Formula; Symmetry; Theory; Volume [Å3/atom]; observed
InCsP2; C222_1, no. 20; r2SCAN+rVV10; 30; -
RhScSi2; Pnma, no. 62; r2SCAN meta-GGA; 15; volume = 15.06 Å³/atom (diffraction)
Zr3TiCo4; Im-3m; r2SCAN meta-GGA; 16; -
PdFe2MgO6; R3, no. 146; r2SCAN+U; 10; -
Ruddlesden-Popper Pb3Ba4O10; -; r2SCAN meta-GGA; 17; -
Pb2Pd3S2; Pmna, no. 53; DFT (PBE); 21; -
GaFeMn2; Cmcm, no. 63; r2SCAN meta-GGA; 13; -
scheelite-type ZnCaF4; -; r2SCAN+rVV10; 12; volume = 13.00 Å³/atom (diffraction)